PBEsol predicts that Hf$_2$InPd$_3$ (space group P$\bar{3}$m1, trigonal) has a volume of 17.5 Å³ per atom. r²SCAN gives Au$_2$Zn$_4$Zr$_3$ (space group C2/m, monoclinic) a volume of 17.4 Å³ per atom. MACE-MPA-0 (machine-learned potential) predicts that CsKCuBrCl6 (space group I-4m2) has a volume of 32.1 Å³ per atom. PBEsol predicts that Al$_2$Ru$_3$Ti (space group P4/mmm, tetragonal) has a volume of 13.5 Å³ per atom. PET-MAD-S 1.6 (machine-learned potential) predicts that Al$_2$Ir$_4$MoNb (space group P4/mmm, tetragonal) has a volume of 14.5 Å³ per atom. PBEsol+D3 gives CsAuF6 (space group R-3m) a volume of 17.3 Å³ per atom. r²SCAN gives ordered ScPt$_5$Sb$_{0.5}$As$_{0.5}$ (space group I4/mmm, tetragonal) a volume of 16.8 Å³ per atom. rVV10 gives WMoS3Se (space group Pmc21) a volume of 19.3 Å³ per atom. MS1 predicts that AsAuCuK$_4$P (space group Cm, monoclinic) has a volume of 28.3 Å³ per atom. HSE06 predicts that NbV5Ni2 (space group P-4m2) has a volume of 12.9 Å³ per atom. PBEsol gives LaSi$_4$Y$_3$ (space group Cm, monoclinic) a volume of 22.0 Å³ per atom. HSE06 gives Au$_3$Se$_4$V (space group P$\bar{4}$3m, cubic) a volume of 27.7 Å³ per atom. r²SCAN predicts that Mg6ZrSc7 (space group Amm2) has a volume of 23.6 Å³ per atom. rVV10 predicts that Zr2Sn3S3Se7 (space group Cm) has a volume of 26.1 Å³ per atom. PBEsol predicts that PdSe$_3$SnTe (space group P2$_1$, monoclinic) has a volume of 24.9 Å³ per atom. r²SCAN+rVV10 gives MnNb$_8$ (space group I4/mmm, tetragonal) a volume of 17.0 Å³ per atom. r²SCAN gives LaO$_6$Y$_3$ (space group R$\bar{3}$, rhombohedral) a volume of 15.8 Å³ per atom. Experiment gives Mo3Pt (Pm-3n) a volume of 15.50 Å³/atom (diffraction). r²SCAN gives A15 Mo3Pt (space group Pm-3n) a volume of 15.5 Å³ per atom. In experiments on RbSe2Sm (R-3m), the volume is 31.26 Å³/atom (153 K, diffraction). PBEsol predicts that RbSe$_2$Sm (space group R$\bar{3}$m, rhombohedral) has a volume of 31.2 Å³ per atom. MACE-MPA-0 (machine-learned potential) gives Sn$_2$SrTe$_3$ (space group Pmc2$_1$, orthorhombic) a volume of 34.4 Å³ per atom. PBEsol gives Ni$_2$PtSn$_4$ (space group R$\bar{3}$m, rhombohedral) a volume of 18.9 Å³ per atom. PET-MAD-S 1.6 (machine-learned potential) gives Pd2PtF9 (space group P321) a volume of 16.4 Å³ per atom. r²SCAN+SOC predicts that GeRh$_2$Ti (space group I4/mmm, tetragonal) has a volume of 14.1 Å³ per atom. PBEsol gives Au$_8$Bi$_3$In$_4$Sb (space group Fmm2, orthorhombic) a volume of 23.4 Å³ per atom.